Computed values

Task: estimate the r²SCAN result for KNa₂VO₄ (space group #121).
Answer: unit cell dimension a 5.739 Å and c lattice constant 7.247 Å

Q: What does r²SCAN give for the Fe_{Si} defect in chalcopyrite MgSiAs₂ (1 in 8)?
A: The substitution energy E_sub is 1.69 eV.

Task: estimate the HSEsol result for the (100) facet of AuZn₅ (space group #11) (7.7 Å film).
Answer: computed band gap 0.00 eV

Task: estimate the GGA-PBEsol result for the neutral Vac_{Mg} defect (10-fold site) in Mg₄Au₂In (space group #166) (28-atom cell, from the pure elements).
Answer: ΔEf 0.63 eV

Q: What does HISS give for the (110) surface of SrCaAuAg (space group F-43m) (7.9 Å film)?
A: The WF is 2.68 eV.

Task: estimate the r2SCAN+rVV10 result for the (11-20) surface of NaScS2 (space group R-3m) (5.6 Å film).
Answer: electron affinity χ 3.30 eV

Task: estimate the DD-r2SCANH result for Lu₂SiO₅ (space group #14).
Answer: computed widest DOS gap near the Fermi level EF 7.822 eV and computed energy separation between the highest filled and lowest empty states 7.822 eV
When Lu2SiO5 (C2/c) is measured, the optical gap is 6.6 eV (8 K).

Task: estimate the GGA-PBEsol result for a (100)-oriented film of Y₂RhSi₂ (about 13 Å thick (on the ordered crystal's own axes)).
Answer: D(E) averaged from about 0.2 eV below to about 0.2 eV above EF 0.684 states/eV per atom